First-principles data

Q: What does TM give for PdAuIn2 (110) in Fm-3m, cubic (film thickness 4.7 Å)?
A: The calculated energy band gap is 0.00 eV.

In the lab, Mo2Se3Te (alloy, P63/mmc) shows an optical gap of 1.42 eV (1 layer, photoluminescence peak).
Task: estimate the vdW-DF-cx result for a sheet of Mo2Se3Te in C2/m (2 layers).
Answer: calculated energy band gap 0.99 eV

Q: What does M06-SX give for Hf3ZrO8 in I-42m, tetragonal?
A: The calculated energy band gap is 6.80 eV.

Q: What does vdW-DF2 give for CsRhSe2 (11-20) in P-3m1, trigonal (film thickness 11.6 Å)?
A: The calculated energy band gap is 0.33 eV.

Task: estimate the r2SCAN result for AgZnVO4 (100) in I-4, tetragonal (film thickness 12.6 Å).
Answer: calculated energy band gap 2.37 eV

When In2O3 (cubic, Ia-3) is measured, the band gap is 2.8 eV (direct).
Q: What does HSEsol give for In2O3 in P63/mmc?
A: The calculated energy band gap is 2.10 eV.

Q: What does HSE06 give for the (110) surface of Ag2CdSiS2Se2 in Fmm2 (14.1 Å film)?
A: The calculated energy band gap is 1.49 eV.

Q: What does HSE06 give for a film, in (100) orientation, of Sc5SiSe4 (thickness ≈ 9 Å, indexed as {310} in the underlying cubic cell, S substituted for the outermost Se)?
A: The calculated energy band gap is 0.00 eV.